HfCaLi2F8 (I-4) was studied in r2SCAN, where its nearest neighbours (Li–F) equals 1.88 Å, its nearest neighbours (Hf–F) equals 2.08 Å and its nearest neighbours (Ca–F) equals 2.30 Å. When YSb (Fm-3m) is measured, the volume is 29.28 Å³/atom (diffraction). CsCl-type YSb (Pm-3m) was studied in r²SCAN+rVV10, where its volume equals 27.1 Å³/atom. Sn2PdMg2 (C2/m) was studied in r2SCAN, where its electrons per atom (filled shells, Pd 4d) equals 9.5, its band centre from the Fermi level (filled shells, Pd 4d) equals -3.58 eV, its electrons per atom (filled shells, Sn 5s) equals 1.6, its band centre from the Fermi level (filled shells, Sn 5s) equals -7.47 eV, its electrons per atom (filled shells, Sn 5p) equals 3.3 and its band centre from the Fermi level (filled shells, Sn 5p) equals -2.85 eV. Within r2SCAN, Nb2Pd (P4/nmm) is found to have a formation energy of -0.23 eV/atom.